double perovskite strontium aluminum tantalate (space group Fm-3m, cubic) was studied in G0W0 from r2SCAN, where its minimum direct G0W0 band gap (r2SCAN starting point) equals 5.98 eV and its direct QP gap minus fundamental QP gap (G_0W_0 from r2SCAN) equals 0.00 eV.
Within G0W0 from r2SCAN, BaNaP (space group P-62m, hexagonal) is found to have a minimum direct G0W0 band gap (r2SCAN starting point) of 1.82 eV and a direct QP gap minus fundamental QP gap (G_0W_0 from r2SCAN) of 0.00 eV.
LiOCN (space group R3m) was studied in G0W0 from r2SCAN, where its minimum direct G0W0 band gap (r2SCAN starting point) equals 8.54 eV and its direct QP gap minus fundamental QP gap (G_0W_0 from r2SCAN) equals 0.18 eV.
H2KNa (space group R-3m, rhombohedral) (start: r²SCAN) was studied in G0W0 from r2SCAN, where its minimum direct G0W0 band gap (r2SCAN starting point) equals 6.49 eV and its direct QP gap minus fundamental QP gap (G_0W_0 from r2SCAN) equals 0.28 eV.
Li5O24Ta7Zn4 (space group R3, rhombohedral) (start: r²SCAN) was studied in G0W0 from r2SCAN, where its minimum direct G0W0 band gap (r2SCAN starting point) equals 5.40 eV and its direct QP gap minus fundamental QP gap (G_0W_0 from r2SCAN) equals 0.09 eV.
KBH4 (potassium borohydride) (space group F-43m, cubic) (start: r²SCAN) was studied in G0W0 from r2SCAN, where its minimum direct G0W0 band gap (r2SCAN starting point) equals 9.82 eV and its direct QP gap minus fundamental QP gap (G_0W_0 from r2SCAN) equals 0.00 eV.
Hg2In4S7Se (space group R3m, rhombohedral) (start: r²SCAN) was studied in G0W0 from r2SCAN, where its minimum direct G0W0 band gap (r2SCAN starting point) equals 1.40 eV and its direct QP gap minus fundamental QP gap (G_0W_0 from r2SCAN) equals 0.11 eV.
Within G0W0 from r2SCAN, defect chalcopyrite cadmium gallium telluride (space group I-4, tetragonal) is found to have a minimum direct G0W0 band gap (r2SCAN starting point) of 2.27 eV and a direct QP gap minus fundamental QP gap (G_0W_0 from r2SCAN) of 0.00 eV.
Measurements on LaNbO4 (C2/c) find an optical gap of 4.35 eV (from a fit that allows for excitons, at an unstated temperature, by diffuse reflectance, on a powder). monoclinic lanthanum niobate (start: r²SCAN) was studied in G0W0 from r2SCAN, where its minimum direct G0W0 band gap (r2SCAN starting point) equals 5.90 eV and its direct QP gap minus fundamental QP gap (G_0W_0 from r2SCAN) equals 0.06 eV.
BrClNbO (space group C2, monoclinic) (start: r²SCAN) was studied in G0W0 from r2SCAN, where its minimum direct G0W0 band gap (r2SCAN starting point) equals 2.27 eV and its direct QP gap minus fundamental QP gap (G_0W_0 from r2SCAN) equals 0.09 eV.
Within G0W0 from r2SCAN, Ge2N3Na (space group Cmc21, orthorhombic) is found to have a minimum direct G0W0 band gap (r2SCAN starting point) of 4.55 eV and a direct QP gap minus fundamental QP gap (G_0W_0 from r2SCAN) of 0.16 eV.
Within G0W0 from r2SCAN, Ra2LaTaO6 (space group C2/m) is found to have a minimum direct G0W0 band gap (r2SCAN starting point) of 5.38 eV and a direct QP gap minus fundamental QP gap (G_0W_0 from r2SCAN) of 0.05 eV.
CaH6LuNa (space group P-6, hexagonal) was studied in G0W0 from r2SCAN, where its minimum direct G0W0 band gap (r2SCAN starting point) equals 5.86 eV and its direct QP gap minus fundamental QP gap (G_0W_0 from r2SCAN) equals 0.60 eV.
Within G0W0 from r2SCAN, F6In2Si (space group Fm-3m, cubic) (start: r²SCAN) is found to have a minimum direct G0W0 band gap (r2SCAN starting point) of 6.58 eV and a direct QP gap minus fundamental QP gap (G_0W_0 from r2SCAN) of 0.00 eV.
AsGeK (space group P63mc, hexagonal) (start: r²SCAN) was studied in G0W0 from r2SCAN, where its minimum direct G0W0 band gap (r2SCAN starting point) equals 1.16 eV and its direct QP gap minus fundamental QP gap (G_0W_0 from r2SCAN) equals 0.03 eV.
Ca(SCN)2 (calcium thiocyanate) (space group Pm, monoclinic) (start: r²SCAN) was studied in G0W0 from r2SCAN, where its minimum direct G0W0 band gap (r2SCAN starting point) equals 6.14 eV and its direct QP gap minus fundamental QP gap (G_0W_0 from r2SCAN) equals 0.29 eV.
In the lab, AlP (F-43m) shows a smallest direct gap of 3.63 eV (zincblende, 4 K, optical). Within G0W0 from r2SCAN, cubic aluminum phosphide is found to have a minimum direct G0W0 band gap (r2SCAN starting point) of 4.49 eV and a direct QP gap minus fundamental QP gap (G_0W_0 from r2SCAN) of 1.77 eV.
Within G0W0 from r2SCAN, NaBaOsH7 (space group C2221) is found to have a minimum direct G0W0 band gap (r2SCAN starting point) of 4.75 eV and a direct QP gap minus fundamental QP gap (G_0W_0 from r2SCAN) of 0.01 eV.
As measured, Mg3As2 (cubic, Ia-3) has a band gap of 2.6 eV. Within G0W0 from r2SCAN, Mg3As2 (space group Pbcn) (start: r²SCAN) is found to have a minimum direct G0W0 band gap (r2SCAN starting point) of 1.96 eV and a direct QP gap minus fundamental QP gap (G_0W_0 from r2SCAN) of 0.00 eV.
AlGeTe3 (space group R-3, rhombohedral) (start: r²SCAN) was studied in G0W0 from r2SCAN, where its minimum direct G0W0 band gap (r2SCAN starting point) equals 2.03 eV and its direct QP gap minus fundamental QP gap (G_0W_0 from r2SCAN) equals 0.11 eV.
Within G0W0 from r2SCAN, NaPSn (space group R3m, rhombohedral) (start: r²SCAN) is found to have a minimum direct G0W0 band gap (r2SCAN starting point) of 1.99 eV and a direct QP gap minus fundamental QP gap (G_0W_0 from r2SCAN) of 0.75 eV.
AsCa3O18Sb5 (space group P321, trigonal) was studied in G0W0 from r2SCAN, where its minimum direct G0W0 band gap (r2SCAN starting point) equals 4.23 eV and its direct QP gap minus fundamental QP gap (G_0W_0 from r2SCAN) equals 0.07 eV.
Within G0W0 from r2SCAN, N2SY2Zn (space group R-3m, rhombohedral) is found to have a minimum direct G0W0 band gap (r2SCAN starting point) of 3.70 eV and a direct QP gap minus fundamental QP gap (G_0W_0 from r2SCAN) of 0.29 eV.
B2BeS4 (space group Pna21, orthorhombic) was studied in G0W0 from r2SCAN, where its minimum direct G0W0 band gap (r2SCAN starting point) equals 3.76 eV and its direct QP gap minus fundamental QP gap (G_0W_0 from r2SCAN) equals 0.00 eV.